DFT results

| compound | symmetry | system | method | remark | result | measured |
|---|---|---|---|---|---|---|
| Zr2VIr3Si3 | Amm2 | - | revTPSS | - | magnetic moment per atom 0.17 Bohr magnetons per atom | - |
| Ca₂ZrSnO₆ | P4/mmm | - | SevenNet-l3i5 (machine-learned potential) | - | B_0 153 GPa | - |
| Re6IrPd | P-6m2 | - | r²SCAN | - | average DOS within approximately ±0.2 eV of the Fermi level 0.488 states/eV per atom | - |
| Pd3Cd3Sb2 | Pm | - | LDA | - | formation energy -0.24 eV per atom | - |
| wolframite-type gallium orthotantalate | - | - | LAK | doubtful: it includes the strain energy of another functional's geometry | formation energy -2.81 eV per atom | - |
| AgGaS2 | Amm2 | - | PBEsol | - | average DOS within approximately ±0.4 eV of the Fermi level 0.215 states/eV per atom; highest zone-center phonon frequency of the computed cell 307.3 cm-1 | - |
| TiW₂TaSi₄ | Pmm2 | - | r²SCAN | - | average DOS within approximately ±0.2 eV of the Fermi level 0.403 states/eV per atom | - |
| La2ScTiO6 | P4/mmm | - | PBE | - | V/N 13.0 Å³/atom | - |
| CdMgS₂ | R3m | under biaxial strain of +0.5% in the (0001) plane | SevenNet-0 (machine-learned potential) | - | V/N 24.7 Å³/atom | - |
| Ge₅SSeTe₃ | Cm | - | PBE | - | shortest Se nearest-neighbour distance 2.647 Å; largest Se–ligand distance in the first coordination shell 2.693 Å | - |
| HgZnSeTe | P3m1 | under biaxial strain of +1.5% in the (112̄0) plane | Stillinger-Weber (force field) | - | strain-induced change in total energy 3.297 meV atom⁻¹; ⟨σ_∥⟩ (tension positive) 1.242 GPa | - |
| PbSi₅C₆ | P3m1 | - | PET-OMat-S (machine-learned potential) | without LO-TO splitting | highest phonon wavenumber at q = 0 (without LO–TO splitting) 918 cm-1 | - |
| PtTl₄ | Im3̄m | under 2 GPa | LAK | - | average DOS within approximately ±0.2 eV of the Fermi level 0.618 states/eV per atom | - |
| TiCo | Pm3̄m | - | PBEsol | - | average DOS within approximately ±0.4 eV of the Fermi level 1.164 states/eV per atom; spin polarization near the Fermi level 10.33 %; highest zone-center phonon frequency of the computed cell 281.2 cm-1; largest atomic spin magnetic moment 0.696 μB | - |
| NbWCr₂N₂ | P4/nmm | under biaxial strain of +0.75% in the (100) plane | MACE-MPA-0 (machine-learned potential) | - | strain-induced change in total energy 1.415 meV atom⁻¹; ⟨σ_∥⟩ (tension positive) 2.668 GPa | - |
| HfWCN | R3m | - | PBE | - | average DOS within approximately ±0.2 eV of the Fermi level 0.312 states/eV per atom; mean magnitude of the group velocity on the Fermi surface 6.390 10⁵ m/s | - |
| Zn₆Te₅O | P31m | - | mBJ | - | theoretical E_g 1.12 eV | - |
| anatase titanium(IV) oxide | I4₁/amd | -1.5% uniaxial deformation along [001] | PET-OMat-S (machine-learned potential) | without LO-TO splitting | highest phonon wavenumber at q = 0 (without LO–TO splitting) 599 cm-1 | unstrained TiO2 (anatase, I41/amd): highest zone-centre phonon = 639 cm⁻¹ (powder, Raman) |
| In₂AlGaSb₃As | Amm2 | - | r²SCAN | - | formation energy -0.27 eV per atom | - |
| Bi2Mn2O3Se2 | I4/mmm | +2% uniaxial strain along [100] | PET-OMat-S (machine-learned potential) | not the ground state | strain-induced change in total energy 1.948 meV atom⁻¹; uniaxial normal stress (compression negative) 1.713 GPa | - |
| MgSnO₂ | P4/nmm | - | PBEsol | doubtful: it includes the strain energy of another functional's geometry | formation energy -1.79 eV per atom | - |
| L12 NbIr₃ | - | - | PBE | - | V/N 15.1 Å³/atom | volume = 14.75 Å³/atom (diffraction) |
| Cr₄NbN₅ | Immm | at the lattice parameters of Ti₄NbN₅ | PBEsol | - | avg. NN distance r_NN 2.070 Å; mean distance between the chromium site and the 6 closest atoms 2.110 Å | - |
| In4Te2SeS | P3m1 | -1% biaxial strain in the (0001) plane | HSE06@PBE | - | theoretical min. direct gap 0.623 eV | - |
| Mg₃Zn₅O₈ | Pm | +1% uniaxial deformation along [001] | LDA | - | electron effective mass m* 0.24 m₀ | - |
| RuNiGeSi | Pmn2₁ | -3% uniaxial deformation along [100] | r²SCAN | - | largest Ge–ligand distance in the first coordination shell 2.699 Å; mean ε_trans 0.783 % | - |
| VPtSe₄ | C2/m | under biaxial strain of -2.4% in the (100) plane | PBE+D3(BJ) | - | a 12.59 Å; b-axis lattice constant 3.469 Å; lattice parameter c 6.148 Å; volumetric mass density 7.946 g cm⁻³; avg. NN distance r_NN 2.496 Å; shortest V nearest-neighbour distance 2.490 Å | - |
| TiSiC₂ | P3m1 | +4.5% uniaxial deformation along [11̄00] | PBE | - | strain-induced change in total energy 19.67 meV atom⁻¹; uniaxial normal stress (compression negative) 12.01 GPa | - |
| NiCu₂Al₆ | P3̄m1 | - | r²SCAN | doubtful: it includes the strain energy of another functional's geometry | formation energy -0.30 eV per atom | - |
| In2AsSb | P-4m2 | - | TPSS | - | formation energy -0.12 eV per atom | - |
| MoAg | Pmma | - | rev-vdW-DF2 | - | average DOS within approximately ±0.2 eV of the Fermi level 0.831 states/eV per atom; mean magnitude of the group velocity on the Fermi surface 3.867 10⁵ m/s | - |
| SnSi₃CGe₃ | Cm | - | GFN1-xTB (tight binding) | - | average DOS within approximately ±0.2 eV of the Fermi level 0.123 states/eV per atom | - |